Calculated properties

According to GGA-PBEsol, neutral antisite B on the S sublattice (B$_{\mathrm{S}}$) (site 1 of 4) in BaB$_2$S$_4$ (space group Cc) (28 atoms/cell) has a computed widest gap near the Fermi level of 1.046 eV and a computed gap between filled and empty levels of 0.341 eV.
As measured, Zn0.6Mg0.4O (alloy, wurtzite, P63mc) has an optical gap of 4.35 eV (film, 298 K, approximate, excitonic absorption edge, barrier layers, optical transmittance). At the LDA level, Al substituting for Zn (site 3 of 3) in Mg2Zn3O5 (space group Cm) (1 in 9) shows a computed widest gap near the Fermi level of 1.538 eV and a computed gap between filled and empty levels of 0.000 eV.
According to r²SCAN, GaIn6P7 (space group R3m) has a computed widest gap near the Fermi level of 0.853 eV and a computed gap between filled and empty levels of 0.853 eV.
According to GGA-PBEsol, ZnMg$_3$O$_4$ (space group C2/m) has a computed widest gap near the Fermi level of 3.184 eV and a computed gap between filled and empty levels of 3.184 eV.
At the BLYP level, WZrLi$_2$O$_6$ (space group R3) shows a computed widest gap near the Fermi level of 3.204 eV and a computed gap between filled and empty levels of 3.204 eV.
According to GGA-PBEsol, Cs2MnF6 (space group Fm-3m) has a computed widest gap near the Fermi level of 2.538 eV and a computed gap between filled and empty levels of 2.538 eV.
At the mBJ level, neutral Cu in an interstitial position (Cu$_{\mathrm{i}}$) in schafarzikite-type NiSb$_2$O$_4$ (28 atoms/cell) (remark: not the ground state; doubtful: the moment doesn't fit the electron count, so bands are partly filled on this k-mesh) shows a computed widest gap near the Fermi level of 1.363 eV and a computed gap between filled and empty levels of 0.000 eV.
According to GGA-PBE, a neutral H-site vacancy (V$_{\mathrm{H}}$) (next to 2 Ga) in GaAlH$_6$ (space group Imma) (32 atoms/cell) has a computed widest gap near the Fermi level of 0.248 eV and a computed gap between filled and empty levels of 0.000 eV.
At the WC level, an O dopant on a N site (O$_{\mathrm{N}}$) in Mg$_6$N$_2$PSb (space group P4/mmm) (doped with 25% oxygen) shows a computed widest gap near the Fermi level of 1.027 eV and a computed gap between filled and empty levels of 0.000 eV.
In the lab, undoped NiScSb (F-43m) shows a band gap of 0.38 eV (Arrhenius fit of resistivity). According to GGA-PBE, a Co dopant on a Ni site (Co$_{\mathrm{Ni}}$) in half-Heusler NiScSb (substitution level 1/16) has a computed widest gap near the Fermi level of 0.308 eV and a computed gap between filled and empty levels of 0.000 eV.
According to r²SCAN, tetragonal AuCsCl$_3$ (space group I4/mmm) has a computed widest gap near the Fermi level of 1.694 eV and a computed gap between filled and empty levels of 0.790 eV.
As measured, K2As2SnS6 (P-3) has a band gap of 1.89 eV (powder, diffuse reflectance). At the HSE level, K$_2$As$_2$SnS$_6$ (space group P$\bar{3}$) shows a computed widest gap near the Fermi level of 1.875 eV and a computed gap between filled and empty levels of 1.875 eV.
According to PBE0@PBE, neutral antisite Sn on the Si sublattice (Sn$_{\mathrm{Si}}$) in SnSiO$_4$ (space group P$\bar{4}$2$_1$m) (24 atoms/cell) has a computed widest gap near the Fermi level of 5.015 eV and a computed gap between filled and empty levels of 5.015 eV.
Experiment gives Mg0.5Zn0.5O (alloy) a band gap of 4.5 eV (film). At the GGA-PBE level, ZnMgO$_2$ (space group R$\bar{3}$m) shows a computed widest gap near the Fermi level of 2.641 eV and a computed gap between filled and empty levels of 2.641 eV.
At the WC level, a neutral Li vacancy (13-fold site) in α-LiH2N (space group I-4) (32-atom cell) shows a computed widest gap near the Fermi level of 2.664 eV and a computed gap between filled and empty levels of 0.131 eV.
In experiments on undoped ZnS (cubic, F-43m), the band gap is 3.68 eV (298 K). According to r²SCAN, O substituting for S in zinc-blende ZnS (space group F-43m) (1 in 16) has a computed widest gap near the Fermi level of 2.280 eV and a computed gap between filled and empty levels of 2.280 eV.
At the HSE06@PBE level, a neutral H interstitial in BeZnSe2 (space group R3m) (28-atom cell) shows a computed widest gap near the Fermi level of 1.702 eV, a computed gap between filled and empty levels of 1.463 eV, a net spin moment of the cell of 1 μB and a largest spin moment on one atom of 0.155 μB.
According to GGA-PBE, Ti$_2$HfBa$_3$O$_9$ (space group Pmm2) has a computed widest gap near the Fermi level of 2.193 eV and a computed gap between filled and empty levels of 2.193 eV.
At the r²SCAN level, Sn substituting for B in calcite-type GaBO3 (space group R-3c) (1 in 8) shows a computed widest gap near the Fermi level of 3.780 eV and a computed gap between filled and empty levels of 0.000 eV.
At the PBE+D3(BJ) level, a Ga dopant on an In site (Ga$_{\mathrm{In}}$) (next to 1 In and 3 Se) in In$_2$SeS (space group P6$_3$mc) (substitution level 1/16) shows a computed widest gap near the Fermi level of 0.616 eV and a computed gap between filled and empty levels of 0.616 eV.
Experiment gives Sb2Se3 (Pnma) a band gap of 1.15 eV. According to PBE+D3, antimonselite (Sb$_2$Se$_3$) has a computed widest gap near the Fermi level of 0.890 eV and a computed gap between filled and empty levels of 0.890 eV.
At the MS2 level, a neutral Si-on-Ge antisite in GeSi9 (space group R3m) (40-atom cell) shows a computed widest gap near the Fermi level of 1.015 eV and a computed gap between filled and empty levels of 1.015 eV.
Measurements on YNaS2 (R-3m) find a band gap of 4.01 eV (doped, band edge in photoluminescence excitation). At the HSE06@PBE level, a neutral S interstitial (S$_{\mathrm{i}}$) in YNaS$_2$ (space group R$\bar{3}$m) (28 atoms/cell) shows a computed widest gap near the Fermi level of 3.169 eV and a computed gap between filled and empty levels of 3.169 eV.
According to HSE, a Sb dopant on a Si site (Sb$_{\mathrm{Si}}$) in SiH (space group P$\bar{3}$m1) (substitution level 1/18) has a computed widest gap near the Fermi level of 1.755 eV, a net spin moment of the cell of 1 μB and a largest spin moment on one atom of 0.070 μB.
Measurements on undoped MgSiAs2 (I-42d) find a band gap of 1.83 eV. At the PBE0@PBE level, neutral antisite Si on the As sublattice (Si$_{\mathrm{As}}$) in chalcopyrite MgSiAs$_2$ (32 atoms/cell) (remark: doubtful) shows a computed widest gap near the Fermi level of 1.218 eV.
At the LDA level, a Sb dopant on a Mo site (Sb$_{\mathrm{Mo}}$) (site 2 of 2) in Mo$_3$WS$_8$ (space group P$\bar{6}$m2) (substitution level 1/12) shows a computed widest gap near the Fermi level of 0.283 eV and a computed gap between filled and empty levels of 0.000 eV.
As measured, undoped GeO2 (rutile, P42/mnm) has a band gap of 4.68 eV (10 K, optical absorption). According to GGA-PBE, a neutral Ge-site vacancy (V$_{\mathrm{Ge}}$) in rutile GeO$_2$ (24 atoms/cell) has a computed widest gap near the Fermi level of 1.870 eV and a computed gap between filled and empty levels of 0.000 eV.
At the LDA level, a neutral O-site vacancy (V$_{\mathrm{O}}$) (site 4 of 6) in Zr$_3$HfO$_8$ (space group Amm2) (24 atoms/cell) shows a computed widest gap near the Fermi level of 2.853 eV and a computed gap between filled and empty levels of 0.964 eV.
According to HSE06@PBE, a neutral C-on-Si antisite (site 1 of 3) in SnSi5C6 (space group C2) (36-atom cell) has a computed widest gap near the Fermi level of 2.257 eV and a computed gap between filled and empty levels of 2.257 eV.
When In0.5Ga0.5N (alloy, wurtzite, P63mc) is measured, the band gap is 1.75 eV (film, 295 K, optical absorption). According to PBE0, a neutral Ga-site vacancy (V$_{\mathrm{Ga}}$) (site 2 of 2) in GaInN$_2$ (space group P3m1) (biaxially strained by +2.4% in the (0001) plane (ordered-cell indices), supercell of 32 atoms) has a computed widest gap near the Fermi level of 1.787 eV, a computed gap between filled and empty levels of 1.787 eV, a net spin moment of the cell of 3 μB and a largest spin moment on one atom of 0.577 μB.
According to GGA-PBEsol, neutral antisite In on the Ga sublattice (In$_{\mathrm{Ga}}$) in GaIn$_2$ScO$_6$ (space group R3) (40 atoms/cell) has a computed widest gap near the Fermi level of 2.425 eV and a computed gap between filled and empty levels of 2.425 eV.
At the r²SCAN level, a N dopant on an O site (N$_{\mathrm{O}}$) (3-fold site) in NbK$_3$O$_8$ (space group I$\bar{4}$2m) (substitution level 1/16) shows a computed widest gap near the Fermi level of 2.028 eV and a computed gap between filled and empty levels of 2.028 eV.